Calculations on MnAl2B2 [P4/mbm] with DFT-r2SCAN yield an elastic constant C13 of 87.02 GPa, an elastic constant C33 of 262.0 GPa, an elastic constant C44 of 67.32 GPa, a largest spin moment on one atom of 2.217 μB, a Poisson's ratio (Hill average) of 0.279 and a longitudinal speed of sound in a polycrystal of 8.234 km/s.

Calculations on Pd5Cu [Cmmm] (-0.75% biaxial strain in the (001) plane) with PET-OMAD-S (machine-learned potential) yield an energy relative to the unstrained cell of 0.609 meV/atom and a mean in-plane stress, positive in tension of -0.939 GPa.

Calculations on orthorhombic ordered Ge$_{0.25}$Sn$_{0.75}$Te$_{0.25}$Se$_{0.75}$ [Imma, #74] (Imma site ordering, fraction of unlike pairs = 50%) with PET-OMAD-S (machine-learned potential) yield a formation energy of -0.3 eV per atom.

Calculations on monoclinic gallium bromide (GaBr$_2$) [C2/m, #12] with r²SCAN+rVV10 yield a volume of 31 Å³ per atom.

With DFT-HSE06, we obtain for rhombohedral ZnInAsS [R3m, #160] (lattice parameters set to CdInAsS values) a computed smallest direct gap of 0.648 eV.

With sX-LDA, we obtain for cubic Zr-Ru-Fe-Sn compound ZrRuFeSn [P$\bar{4}$3m, #215] a computed band gap of 1.3 eV.

With DFT-r2SCAN, we obtain for monoclinic V$_4$PbSiN$_2$ [P2/m, #10] a density of states within about 0.2 eV of the Fermi level of 0.911 states/eV per atom, a shear modulus (Hill average) of 35.62 GPa, a Young's modulus (Hill average) of 98.68 GPa, a Poisson's ratio (Hill average) of 0.385, a longitudinal speed of sound in a polycrystal of 5.003 km/s and a transverse speed of sound in a polycrystal of 2.163 km/s.

With DFT-PBEsol, we obtain for W8Re [I4/mmm] an elastic constant C33 of 544.1 GPa, an elastic constant C44 of 159.9 GPa, a Poisson's ratio (Hill average) of 0.292, a longitudinal speed of sound in a polycrystal of 5.265 km/s, a transverse speed of sound in a polycrystal of 2.851 km/s and an elastic Debye temperature of 379.3 K.

Calculations on LaClAt2 [R3m] with DSH yield a computed smallest direct gap of 3.536 eV.

With DFT (LDA), we obtain for FeCuSi [P63/mmc] (remark: not the ground state) a density of states within about 0.2 eV of the Fermi level of 0.648 states/eV per atom, a spin polarisation near the Fermi level of -22.67 % and a largest spin moment on one atom of 1.039 μB.

Calculations on trigonal hafnium tantalum tungsten nitride (Hf$_3$Ta$_2$WN$_6$) [P3m1, #156] (+3% [11$\bar{2}$0] uniaxial strain, lateral dimensions fixed) with DFT-r2SCAN yield a density of states within about 0.4 eV of the Fermi level of 0.327 states/eV per atom, an energy relative to the unstrained cell of 16.11 meV/atom and a uniaxial stress, positive in tension of 15.83 GPa.

Calculations on cubic lithium tantalum oxide (Li$_3$TaO$_4$) [I$\bar{4}$3m, #217] with DFT-PBEsol yield a computed smallest direct gap of 4.444 eV. Experimentally, Li3TaO4 (alloy, Fm-3m) has a smallest direct gap of 4.95 eV (diffuse reflectance).

With SCAN, we obtain for tetragonal TaGeAs [P4/nmm, #129] a density of states within about 0.2 eV of the Fermi level of 0.250 states/eV per atom.

Calculations on monoclinic Co-Pt-Mn compound Co$_4$Pt$_3$Mn$_2$ [C2/m, #12] (biaxially strained by -1.2% in the (001) plane) with DFT-PBEsol yield a volume of 12 Å³ per atom.

Calculations on rhombohedral Ge$_6$SnSSe$_6$ [R3m, #160] with DFT-PBEsol yield an elastic constant C44 of 37.15 GPa, a Poisson's ratio (Hill average) of 0.244, a longitudinal speed of sound in a polycrystal of 3.946 km/s, a transverse speed of sound in a polycrystal of 2.295 km/s and an elastic Debye temperature of 270.2 K.

Calculations on trigonal ordered Ba$_{0.5}$Ca$_{0.5}$RuO$_3$ [P3m1, #156] with TPSS yield a density of states within about 0.2 eV of the Fermi level of 0.680 states/eV per atom.